Computed values

Crystal; Space group; observed; Theory; Remark; Result
Fe3Sn; R-3m; Fe3Sn (P63/mmc): ordered moment 2.27 μB (single crystal, for Fe, 2 K, SQUID saturation magnetisation per Fe), saturation magnetisation 1.48 T (300 K); r²SCAN; -; "maximum atomic magnetic moment μ_max 2.82 μ_B; J_s 1.65 T; absolute DOS spin polarization at E_F 21 %; E(lowest non-FM order) − E(FM) 69 meV per magnetic atom"
CoCrO3; R-3; -; r2SCAN+U; -; "maximum atomic magnetic moment μ_max 2.36 μ_B; J_s 0.00 T; E(lowest non-FM order) − E(FM) -49 meV per magnetic atom"
Mn2FeN3; Cmcm; -; r²SCAN; -; "maximum atomic magnetic moment μ_max 3.15 μ_B; J_s 0.00 T; absolute DOS spin polarization at E_F 0.00 %; E(lowest non-FM order) − E(FM) -243.9 meV per magnetic atom"
Ca2CrO4; Pbam; -; HSE06; the magnetic order is undecided; "maximum atomic magnetic moment μ_max 1.69 μ_B; J_s 0.28 T; E(lowest non-FM order) − E(FM) 0.0 meV per magnetic atom"
AgHf3Ti8S16; P-3m1; -; r²SCAN; the magnetic order is undecided; "maximum atomic magnetic moment μ_max 0.73 μ_B; J_s 0.00 T; absolute DOS spin polarization at E_F 0.00 %; E(lowest non-FM order) − E(FM) -1 meV per magnetic atom"
CrNb10VAsTe15; Pm; -; r²SCAN; the magnetic order is undecided; "maximum atomic magnetic moment μ_max 3.47 μ_B; J_s 0.00 T; absolute DOS spin polarization at E_F 0.00 %; E(lowest non-FM order) − E(FM) -16 meV per magnetic atom"
Cr2(TeO3)3; P63/m; -; r²SCAN; -; "maximum atomic magnetic moment μ_max 2.35 μ_B; J_s 0.00 T; E(lowest non-FM order) − E(FM) -22 meV per magnetic atom"
Ni3Nb7O20; Cmmm; -; r²SCAN; the magnetic order is undecided; "maximum atomic magnetic moment μ_max 1.61 μ_B; J_s 0.17 T; absolute DOS spin polarization at E_F 95 %; E(lowest non-FM order) − E(FM) 2 meV per magnetic atom"